cubic barium zirconate (#221), input structure in space group P4/mbm by MACE-MPA-0 (machine-learned potential) => energy relative to the I4/mcm structure 0.34 meV/atom
tetragonal Ta2VO6 (#136), (100) in-plane biaxial strain of +1% by DFT-HSE06 (remark: not the ground state) => net magnetic moment 0.33 μB per atom
orthorhombic Ir3Fe3Pt (#63) by MACE-MPA-0 (machine-learned potential) => formation energy -0.04 eV per atom
tetragonal MgCu2SiS4 (#121) by DFT (LDA) => volume 17.9 Å³ per atom [experimental value: MgCu2SiS4 (Pmn21): volume 18.83 Å³/atom (293 K, diffraction)]